Crystal & Space group & Case & experiment & Functional & Remark & Theoretical band gap [eV] \\
\hline
(101) V$_2$Pt surface & I4/mmm, tetragonal & thickness t = 12.9 Å & - & DFT-HSE06 & - & 0.00 \\
ZrPtSSe$_3$ & Cm, monoclinic & isolated sheet, 1 ML & - & DFT (LDA) & - & 0.58 \\
(10-10) La$_2$BiS surface & R-3m, rhombohedral & thickness t = 7.6 Å & - & DFT-HSE06 & - & 0.00 \\
CsZnTlF$_4$ & Fmm2, orthorhombic & - & - & MN12-SX & - & 5.23 \\
ordered W$_{0.8}$Mo$_{0.2}$ & I4/m, tetragonal & - & - & HISS & - & 0.00 \\
BaInAs & Pnma, orthorhombic & - & - & DFT (LDA) & - & 0.00 \\
AgSbS2 & P4mm & (100) surface, 5.5 Å film & bulk AgSbS2 (miargyrite, monoclinic, Cc): band gap = 1.72 eV (powder, diffuse reflectance spectroscopy) & DFT-HSE06 & - & 1.84 \\
Pd$_2$Co$_2$Ni$_2$Si$_2$Ge & Pm, monoclinic & - & - & DFT-PBEsol & - & 0.00 \\
Ag$_5$Cu$_3$ & C2/m, monoclinic & - & - & DFT-HSE06 & - & 0.00 \\
(010) CaV$_2$O$_6$ surface & C2/c, monoclinic & thickness t = 9.8 Å & - & HSE12 & - & 5.35 \\
Sr2Cu2ZnO2Se2 & I4/mmm & (100) surface, 6.0 Å film & bulk Sr2Cu2ZnO2Se2 (I4/mmm): band gap = 2.16 eV (powder, diffuse reflectance) & r²SCAN+D3(BJ)-ATM & - & 0.52 \\
MgSc$_4$Al$_5$ & P4/mmm, tetragonal & - & - & HSE12s & - & 0.00 \\
Mg$_2$MnPd$_3$ & P-3m1, trigonal & - & - & DFT-HSE06 & not the ground state & 0.00 \\
(100) Fe$_5$Ni$_7$ surface & C2/m, monoclinic & thickness t = 5.3 Å & - & DFT-PBEsol & - & 0.00 \\
(11-20) Ga$_3$B$_2$NP$_4$ surface & R3m, rhombohedral & thickness t = 6.9 Å & - & HISS+SOC & - & 1.92 \\
Sr$_2$Sb$_2$O$_2$Se$_3$ & C2/m, monoclinic & - & Sr2Sb2O2Se3 (P21/c): band gap = 1.72 eV (powder, diffuse reflectance) & DFT-HSE06 & - & 1.17 \\
Mo$_2$CrRuN$_4$ & P3m1, trigonal & - & - & DFT-HSE06 & - & 0.00 \\
MnCo$_2$Se$_6$ & C2/m, monoclinic & - & - & PBEsol+DMFT & - & 0.00 \\
Mn2Ga3 & P4/m & (110) surface, 8.5 Å film & - & HISS & - & 0.00 \\
MgMnAu$_2$ & - & film with its surfaces parallel to the (110) planes, ≈9-Å-thick layer & - & HSE03 & - & 0.00 \\
Ti2FePt & P4/mmm & - & - & DFT-HSE06 & - & 0.00 \\
HfNi3Ge2 & P63/mmc & (10-10) surface, 3.5 Å film & - & DFT-PBEsol & - & 0.00 \\
(110) V$_3$Mo$_2$Ru surface & P4/mmm, tetragonal & thickness t = 8.5 Å & - & MS0 & - & 0.00 \\
(110) NaBi$_3$O$_4$Br$_2$ surface & Amm2, orthorhombic & thickness t = 5.9 Å & - & N12 & - & 2.36 \\